DFT results

When La3 O6 Y1 (Pm) is calculated with SevenNet-l3i5 (machine-learned potential), the V/N is 16.0 Å³ per atom.

When In1 Mo3 Se3 (P6_3/m) (-1% biaxial strain in the (0001) plane) is calculated with PBEsol, the V/N is 20.8 Å³ per atom.

When Ga4 Na1 (I4/mmm) (-3.6% biaxial strain in the (001) plane) is calculated with PBEsol (remark: doubtful), the V/N is 18.8 Å³ per atom. In experiments on unstrained Ga4 Na1 (I4/mmm), the volume is 19.96 Å³/atom (diffraction).

We ran PET-MAD-S 1.6+D3(BJ) (machine-learned potential) on Ge2 Sn1 (P-6m2) (+2% biaxial strain in the (0001) plane) and found that its V/N is 27.6 Å³ per atom.

We ran PBEsol on Ru1 Si2 Zr1 (Pmc2_1) and found that its V/N is 15.5 Å³ per atom.

When Hf1 Nb2 O9 Pb3 (Cmmm) is calculated with PBEsol, the V/N is 13.4 Å³ per atom.

We ran PBE+D3(BJ) on Cu6 S1 Te5 (Pmm2) and found that its V/N is 20.4 Å³ per atom.

We ran PET-OMAD-S (machine-learned potential) on As1 Ga1 In1 P1 (Cm) (-0.75% uniaxial strain along [010]) and found that its V/N is 23.9 Å³ per atom.